Computed values

antifluorite Li2Se by BLYP → volume 19 Å³ per atom; vs measured: volume = 18.05 Å³/atom (diffraction)
Cu6Sn5 in C2/c by B3LYP → elastic constant C33 110 GPa, elastic constant C44 18.3 GPa, elastic constant C66 27.3 GPa
Na3Li(SO4)2·6H2O in R3c, no. 161 by HSE → isotropic shear modulus 15.4 GPa, isotropic Young's modulus 39.6 GPa, isotropic Poisson's ratio 0.284, elastic constant C11 53.4 GPa, elastic constant C12 21.6 GPa, elastic constant C13 17.9 GPa
D022 TaPd3 by MS2 → formation energy -0.5 eV per atom; vs measured: formation enthalpy = -144.4 kJ/mol (direct synthesis calorimetry at 1473 K)
CaZn2 in Imma, no. 74 by DFT-LDA → isotropic shear modulus 28.1 GPa, isotropic Young's modulus 72.7 GPa, isotropic Poisson's ratio 0.293, elastic constant C11 130 GPa, elastic constant C12 19.1 GPa, elastic constant C13 42.3 GPa
YbFe2O4 in R-3m, no. 166 by RPBE → magnetic moment 0.1 μB per atom
MgS in F-43m, no. 216, at the r2SCAN geometry by G0W0@r²SCAN → calculated least direct gap 5.58 eV
rock-salt EuSe in Fm-3m by PBE0 → isotropic shear modulus 30.7 GPa, isotropic Young's modulus 74.8 GPa, isotropic Poisson's ratio 0.217, elastic constant C11 106 GPa, elastic constant C12 12.9 GPa, elastic constant C13 12.9 GPa; vs measured: C11 = 116 GPa (cubic, 77 K), C12 = 12 GPa (cubic, 77 K)
ScCo2 in Fd-3m, no. 227 by r²SCAN0 → spin moment of Sc 0.53 μB, spin moment of Co 2.10 μB
GdB6 in Pm-3m by BEEF-vdW → isotropic shear modulus 97.9 GPa, isotropic Young's modulus 246 GPa, isotropic Poisson's ratio 0.256, elastic constant C11 459 GPa, elastic constant C12 22.5 GPa, elastic constant C13 22.5 GPa; vs measured: Young's modulus = 209 GPa (polycrystal, 96.7% dense), C11 = 467 GPa (single crystal, 200 K, ultrasonic), C12 = 51 GPa (single crystal, 200 K, ultrasonic)
Gd2O3 in Ia-3 by LAK → formation energy -3.7 eV per atom; vs measured: formation enthalpy = -434 kcal/mol (298 K)
α-SnO by HSE06, corrected for spin-orbit coupling → calculated band gap 0.7 eV; vs measured: band gap = 0.7 eV (indirect, approximate)